DFT results

HSE06 hybrid DFT run on PtGe2 (Pnnm) finished: mean density of states in a window of roughly ±0.2 eV centred on EF = 0.270 states/eV per atom
rSCAN run on BaCu2As2 (P4/mmm, No. 123), constrained to the BaPd2As2 lattice finished: mean density of states in a window of roughly ±0.2 eV centred on EF = 0.351 states/eV per atom
DFT-LDA run on Sc2HfAu2 (P-3m1, No. 164) finished: mean density of states in a window of roughly ±0.2 eV centred on EF = 1.075 states/eV per atom
HSE06 hybrid DFT run on BaNiIn (P-6m2, No. 187) finished: mean density of states in a window of roughly ±0.2 eV centred on EF = 0.726 states/eV per atom, ⟨vF⟩ = 4.495 10⁵ m/s
optPBE-vdW run on La3AuGa2 (P4/mmm), -2.25% biaxial strain in the (001) plane finished: mean density of states in a window of roughly ±0.2 eV centred on EF = 0.990 states/eV per atom, E(ε) − E(0) = 2.620 meV per atom, average in-plane normal stress (+ tensile, − compressive) = -0.590 GPa
DFT-LDA run on Ag3Al (P-6m2, No. 187) finished: mean density of states in a window of roughly ±0.2 eV centred on EF = 0.207 states/eV per atom, ⟨vF⟩ = 10.53 10⁵ m/s
DFT-LDA run on AuPd4In (P3m1, No. 156), constrained to the AuAg4In lattice (remark: doubtful) finished: mean density of states in a window of roughly ±0.2 eV centred on EF = 1.137 states/eV per atom
HISS+SOC run on WIrCu (P4/nmm, No. 129), constrained to the RuIrCu lattice finished: mean density of states in a window of roughly ±0.2 eV centred on EF = 0.488 states/eV per atom
DFT-LDA run on HfTa3C4 (Pm-3m) finished: mean density of states in a window of roughly ±0.2 eV centred on EF = 0.274 states/eV per atom
vdW-DF-C09 run on NiCu2Sn (P4/mmm, No. 123) finished: mean density of states in a window of roughly ±0.2 eV centred on EF = 0.450 states/eV per atom, ⟨vF⟩ = 6.965 10⁵ m/s
AM05 run on CuIn4Sb4S (R3m, No. 160), constrained to the CdIn4Sb4S lattice finished: mean density of states in a window of roughly ±0.2 eV centred on EF = 0.553 states/eV per atom
DFT-LDA run on Y2ScIn2 (Immm, No. 71) finished: mean density of states in a window of roughly ±0.2 eV centred on EF = 1.109 states/eV per atom
mBEEF run on tetragonal molybdenum dioxide finished: mean density of states in a window of roughly ±0.2 eV centred on EF = 0.201 states/eV per atom, near-EF spin polarization = 100 %, maximum local spin moment = 1.902 μ_B
HSEsol+SOC run on TiMoRu3Ir3 (P4mm, No. 99), constrained to the TiMoRu3Ni3 lattice finished: mean density of states in a window of roughly ±0.2 eV centred on EF = 0.561 states/eV per atom
r2SCAN meta-GGA run on V3AuCu (I4mm, No. 107) finished: mean density of states in a window of roughly ±0.2 eV centred on EF = 0.775 states/eV per atom, ħω_p (directional average) = 3.553 eV, ab-plane unscreened plasma frequency = 3.839 eV, intraband plasma energy for polarisation parallel to the c axis = 2.895 eV, ρ0λ averaged over transport directions = 11.41 10⁻¹⁶ Ω m², basal-plane resistivity scaling figure of merit (ρ0λ) = 9.820 10⁻¹⁶ Ω m²
rSCAN run on MgAg2Sn (P4/mmm, No. 123) finished: mean density of states in a window of roughly ±0.2 eV centred on EF = 0.302 states/eV per atom
DFT (PBEsol) run on NbZrAg (I4mm, No. 107), constrained to the HfZrAg lattice finished: mean density of states in a window of roughly ±0.2 eV centred on EF = 1.420 states/eV per atom, ⟨vF⟩ = 2.510 10⁵ m/s, ħω_p (directional average) = 4.134 eV, ab-plane unscreened plasma frequency = 4.268 eV, intraband plasma energy for polarisation parallel to the c axis = 3.853 eV, ρ0λ averaged over transport directions = 9.107 10⁻¹⁶ Ω m²
r2SCAN meta-GGA run on CoNi2Ga (P4/mmm, No. 123), constrained to the PtNi2Ga lattice finished: mean density of states in a window of roughly ±0.2 eV centred on EF = 0.648 states/eV per atom, ⟨vF⟩ = 2.794 10⁵ m/s, near-EF spin polarization = -51.26 %, maximum local spin moment = 1.876 μ_B
HISS run on Ba2Cu (Amm2, No. 38) finished: mean density of states in a window of roughly ±0.2 eV centred on EF = 0.729 states/eV per atom, ⟨vF⟩ = 4.319 10⁵ m/s
DFT-LDA run on AgSn2 (P6_3/mmc, No. 194) finished: mean density of states in a window of roughly ±0.2 eV centred on EF = 0.401 states/eV per atom
HSE06 hybrid DFT run on hexagonal Mn3Sn (P63/mmc) finished: mean density of states in a window of roughly ±0.2 eV centred on EF = 0.466 states/eV per atom, near-EF spin polarization = -59.27 %, maximum local spin moment = 4.294 μ_B [observed: ordered moment = 3 μB (hexagonal, AB-stacked breathing kagome, for Mn, neutron diffraction)]
HSE06 hybrid DFT run on ScZr3 (P4/mmm, No. 123) finished: mean density of states in a window of roughly ±0.2 eV centred on EF = 1.032 states/eV per atom, ⟨vF⟩ = 2.820 10⁵ m/s
r2SCAN meta-GGA run on RuCu8 (I4/mmm, No. 139), under 6 GPa finished: mean density of states in a window of roughly ±0.2 eV centred on EF = 0.619 states/eV per atom
LDA (VWN) run on AuCuAl (Ama2, No. 40) finished: mean density of states in a window of roughly ±0.2 eV centred on EF = 0.271 states/eV per atom